First-principles data

Rb2InBiI6 (R3), at 4 GPa by DFT (PBEsol) (remark: without LO-TO splitting) => highest phonon wavenumber at q = 0 (without LO–TO splitting) 138 1/cm
AlSeCl7 (P1), at 6 GPa by MACE-MPA-0+D3(BJ) (machine-learned potential) (remark: without LO-TO splitting) => highest phonon wavenumber at q = 0 (without LO–TO splitting) 548 1/cm
Li3BN2 (P42/mnm) by PET-OMat-S (machine-learned potential) (remark: without LO-TO splitting) => highest phonon wavenumber at q = 0 (without LO–TO splitting) 1683 1/cm
MgMnCo2 (P4/mmm), -0.75% biaxial strain in the (001) plane by hybrid DFT (HSE06) (remark: doubtful: it relaxed to a cell whose proportions differ from the given one's by over 8%; without LO-TO splitting) => highest phonon wavenumber at q = 0 (without LO–TO splitting) 249 1/cm
AuCN (P6mm) by PET-OMAD-S+D3(BJ) (machine-learned potential) (remark: doubtful: it relaxed to a cell whose proportions differ from the given one's by over 8%; without LO-TO splitting) => highest phonon wavenumber at q = 0 (without LO–TO splitting) 2252 1/cm [experimental value: highest zone-centre phonon 2236 cm⁻¹ (powder, infrared spectroscopy)]
Na7NbO6 (R3) by DFT (r2SCAN) (remark: without LO-TO splitting) => highest phonon wavenumber at q = 0 (without LO–TO splitting) 658 1/cm
wurtzite CdTe, +2% biaxial strain in the (11-20) plane by DFT (r2SCAN) (remark: without LO-TO splitting) => highest phonon wavenumber at q = 0 (without LO–TO splitting) 134 1/cm [experimental value: unstrained CdTe (F-43m): highest zone-centre phonon 141 cm⁻¹ (Raman scattering)]
AgCdInS3 (Cm) by DFT (r2SCAN) (remark: without LO-TO splitting) => highest phonon wavenumber at q = 0 (without LO–TO splitting) 335 1/cm